With PBEsol, we obtain for the (100) surface of TiVO4 (Cmmm) (9.7 Å film) a density of states within about 0.2 eV of the Fermi level of 0.350 states/eV per atom, a spin polarisation near the Fermi level of 91.24 % and a largest spin moment on one atom of 0.726 μB.
With PBEsol, we obtain for the (100) face of AlNiCo2 (I4/mmm) (7.1 Å film) a density of states within about 0.2 eV of the Fermi level of 1.368 states/eV per atom, a spin polarisation near the Fermi level of -65.71 % and a largest spin moment on one atom of 1.468 μB.
With PBEsol, we obtain for Sn2CGe (R3m) a density of states within about 0.2 eV of the Fermi level of 0.200 states/eV per atom and a mean Fermi velocity of 4.360 10⁵ m/s.
With LDA, we obtain for the (10-11) face of Sn4As3 (R-3m) (3.6 Å film) (remark: doubtful) a density of states within about 0.2 eV of the Fermi level of 0.366 states/eV per atom.
With r²SCAN, we obtain for the (010) face of ordered Ta0.5Nb0.5Al3 (C2/m) (9.6 Å film) a density of states within about 0.2 eV of the Fermi level of 0.402 states/eV per atom.
Calculations on the (110) face of Ti2CN (P4/mmm) (10.7 Å film) with PW91 yield a density of states within about 0.2 eV of the Fermi level of 0.317 states/eV per atom.
With PBE, we obtain for the (110) surface of Li2MgTl (Fm-3m) (9.4 Å film) a density of states within about 0.2 eV of the Fermi level of 0.418 states/eV per atom.
With AM05, we obtain for B20 NiSi (P213) a density of states within about 0.2 eV of the Fermi level of 0.327 states/eV per atom.
With PBEsol, we obtain for the (11-20) face of lithium iron(III) oxide (R-3m) (8.4 Å film) a density of states within about 0.2 eV of the Fermi level of 0.501 states/eV per atom, a spin polarisation near the Fermi level of -92.95 % and a largest spin moment on one atom of 3.150 μB.
Calculations on CsCl-type MoTa with PBEsol yield a density of states within about 0.2 eV of the Fermi level of 0.591 states/eV per atom and a mean Fermi velocity of 8.008 10⁵ m/s.
With PBEsol, we obtain for In2BSb3 (Imm2) a density of states within about 0.2 eV of the Fermi level of 0.083 states/eV per atom.
With LDA, we obtain for the (010) face of Ga2ZrScGe2 (Amm2) (5.8 Å film) (remark: doubtful) a density of states within about 0.2 eV of the Fermi level of 0.532 states/eV per atom.
Calculations on the (100) face of orthorhombic NiTiSi (12.2 Å film) with PBEsol yield a density of states within about 0.2 eV of the Fermi level of 0.557 states/eV per atom.
Calculations on the (001) face of ordered Sn0.25Ge0.75 (C2/m) (14.3 Å film, hydrogen-capped) with PBE+D3(BJ) yield a density of states within about 0.2 eV of the Fermi level of 0.029 states/eV per atom.
Calculations on a sheet of Hf3S2Se2Te2 (C2/m) (1 layer) with vdW-DF2 yield a density of states within about 0.2 eV of the Fermi level of 0.184 states/eV per atom.
With PBEsol, we obtain for the (001) face of aluminum (Fm-3m) (8.0 Å film) (remark: doubtful) a density of states within about 0.2 eV of the Fermi level of 0.461 states/eV per atom.
Calculations on the (100) surface of D023 ZrAl3 (I4/mmm) (8.0 Å film) with PBE yield a density of states within about 0.2 eV of the Fermi level of 0.532 states/eV per atom.
Calculations on the (100) surface of VW (Cmmm) (7.7 Å film) with PBE yield a density of states within about 0.2 eV of the Fermi level of 1.504 states/eV per atom.
Calculations on CuAl (Pmmn) with PBE+D3(BJ) yield a density of states within about 0.2 eV of the Fermi level of 0.256 states/eV per atom and a mean Fermi velocity of 8.456 10⁵ m/s.
In experiments on Ni0.5Pt0.5 (alloy, Fm-3m), the ordered moment is 0.28 μB (for Ni, magnetic diffuse neutron scattering). With vdW-DF-C09, we obtain for L10 PtNi (P4/mmm) a density of states within about 0.2 eV of the Fermi level of 1.517 states/eV per atom, a mean Fermi velocity of 3.127 10⁵ m/s, a spin polarisation near the Fermi level of -46.94 % and a largest spin moment on one atom of 0.697 μB.
Calculations on tetragonal lanthanum dicarbide with r²SCAN yield a density of states within about 0.2 eV of the Fermi level of 0.325 states/eV per atom and a mean Fermi velocity of 7.486 10⁵ m/s.
Calculations on the (010) surface of MoMn (Cmmm) (12.7 Å film) with PBE yield a density of states within about 0.2 eV of the Fermi level of 1.104 states/eV per atom, a spin polarisation near the Fermi level of 29.43 % and a largest spin moment on one atom of 2.143 μB.
Calculations on a (111) film of Al3Ag (about 9 Å thick, with Sn for the outermost Ag) with PBE (remark: doubtful) yield a density of states within about 0.2 eV of the Fermi level of 0.543 states/eV per atom.
Calculations on ordered Zr0.25Ti0.75N (C2/m) with PBE yield a density of states within about 0.2 eV of the Fermi level of 0.405 states/eV per atom.
Calculations on RuTaO4 (Cmmm) with LDA yield a density of states within about 0.2 eV of the Fermi level of 0.632 states/eV per atom.
Calculations on the (010) face of BiGaNiIr (Pmn21) (10.5 Å film) with r²SCAN yield a density of states within about 0.2 eV of the Fermi level of 0.600 states/eV per atom.
Calculations on HfZr2N3 (P-3m1) with vdW-DF-cx yield a density of states within about 0.2 eV of the Fermi level of 0.293 states/eV per atom.
Calculations on the (100) face of Rh2BaAsP (I4mm) (5.9 Å film) with PBEsol yield a density of states within about 0.2 eV of the Fermi level of 0.686 states/eV per atom.
Calculations on the (11-20) face of Al4CuRu (R-3m) (8.1 Å film) with vdW-DF2 yield a density of states within about 0.2 eV of the Fermi level of 0.468 states/eV per atom.
With r²SCAN, we obtain for ordered NiGe0.5Si0.5 (Pmm2) a density of states within about 0.2 eV of the Fermi level of 0.299 states/eV per atom and a mean Fermi velocity of 6.059 10⁵ m/s.
Calculations on the (001) face of tetragonal tungsten disilicide (I4/mmm) (15.7 Å film) with WC yield a density of states within about 0.2 eV of the Fermi level of 0.368 states/eV per atom.
Calculations on L21 InCu2Sc with PBE yield a density of states within about 0.2 eV of the Fermi level of 0.358 states/eV per atom and a mean Fermi velocity of 5.997 10⁵ m/s.